First-principles data

PtTa4C4Sn in P3m1
functional: LAK
volume: 16.3 Å³/atom

AlB3N4 in Pmm2, at 4.5 GPa
functional: GFN1-xTB (tight binding)
remark: doubtful
hole mass (harmonic mean over directions): 1.329 m_e

Rb2InScSe4 in I-42m
functional: PET-OMat-S (machine-learned potential)
bulk modulus: 19 GPa

Mg2SiO4 in Pbam
functional: HSE06@PBE
calculated smallest direct gap: 6.584 eV
experiment: Mg2SiO4 (Pnma): optical gap 8.4 eV (optical absorption and reflectivity)

B20 CoGe in P213, at 2 GPa
functional: r2SCAN meta-GGA
lattice constant a: 4.562 Å
density: 9.204 g/cm³
mean distance to the nearest neighbour: 2.353 Å
shortest distance from Co to its first shell of neighbours: 2.353 Å
longest distance from Co to its first shell of neighbours: 2.799 Å
change in volume: -1.091 %
experiment: CoGe (FeSi type (B20), P213) at ambient pressure: a = 4.637 Å; CoGe (Ni3Sn4 type, C2/m) at ambient pressure: density 8.24 g/cm³ (pycnometric)

TiMoN2 in P4/mmm
functional: RPBE
remark: without LO-TO splitting
top optical phonon: 490 cm-1

Y3AlO6 in Cm, at 4 GPa
functional: HSE06@PBE
calculated smallest direct gap: 5.678 eV

GeF2 in P212121, (100) biaxial strain, ε = -4.5%
functional: rev-vdW-DF2
calculated smallest direct gap: 4.407 eV

HfVO4 in Pmn21
functional: DFT-LDA
remark: doubtful: differences from other cells or methods may come from unequal k-meshes, smearings or other settings
spin polarisation near the Fermi level: 85.97 %

CdZnO2 in P3m1
functional: PBE+D3
remark: doubtful: the gap is so narrow that the bands may be crossed or inverted
calculated band gap: 0.03 eV

NbWS2Te2 in P3m1, under uniaxial strain of -1.5% in the [11-20] direction
functional: PBE+D3(BJ)
mean transverse strain: 0.274 %

YSc2InN4 in P2/m
functional: r2SCAN meta-GGA
volume: 12.6 Å³/atom

K2SnCl6 in P21/c, +0.8% biaxial strain in the (010) plane
functional: DFT (PBEsol)
volume: 28.2 Å³/atom
experiment: unstrained K2SnCl6 (P4/mnc): volume 27.61 Å³/atom (diffraction)

CuFeC2O6 in R-3, -0.75% biaxial strain in the (0001) plane
functional: r2SCAN meta-GGA
net moment: 0.10 μB/atom

MnSe in R-3m
functional: DFT-LDA
largest spin moment on one atom: 3.902 μB
hole mass (harmonic mean over directions): 0.182 m_e

Pt2Ni2SiGe3 in Pm, +3.6% uniaxial strain along [010]
functional: DFT (PBE)
longest distance from Si to its first shell of neighbours: 2.978 Å
mean transverse strain: -1.359 %

Te in Pm-3m, initial space group: Pm-3m
functional: HSE06 hybrid DFT
calculated band gap: 0.00 eV
experiment: Te (trigonal): band gap 0.33 eV (300 K, direct)

HgBa2FeO4 in P4/mmm
functional: MACE-MPA-0 (machine-learned potential)
remark: doubtful: it relaxed to a cell whose proportions differ from the given one's by over 8%
volume: 20.9 Å³/atom

B2 VRu in Pm-3m
functional: optB88-vdW
volume: 13.5 Å³/atom
experiment: volume 13.37 Å³/atom (diffraction)

Rb4PBr in P-6m2
functional: PBE+D3(BJ)
energy of formation: -0.75 eV/atom

In3GaS4 in I-42m
functional: DFT (PBE)
volume: 25.7 Å³/atom

NiAs-type CrSb in P63/mmc, +3.6% biaxial strain in the (10-10) plane, other dimensions held
functional: WC
density of states within about 0.2 eV of the Fermi level: 0.528 states/eV per atom
mean Fermi velocity: 4.626 10⁵ m/s
spin polarisation near the Fermi level: 46.28 %
largest spin moment on one atom: 3.189 μB
experiment: unstrained CrSb (hexagonal, P63/mmc): ordered moment 2.7 μB (for Cr, neutron diffraction)

SnMoO4 in Cmmm
functional: MACE-MPA-0 (machine-learned potential)
lowest optical phonon at the zone centre (negative if imaginary): 59.76 cm⁻¹

LiMg6InO8 in P4/mmm, -0.75% biaxial strain in the (110) plane
functional: DFT (PBE)
energy relative to the unstrained cell: 1.294 meV/atom
mean in-plane stress, positive in tension: -2.459 GPa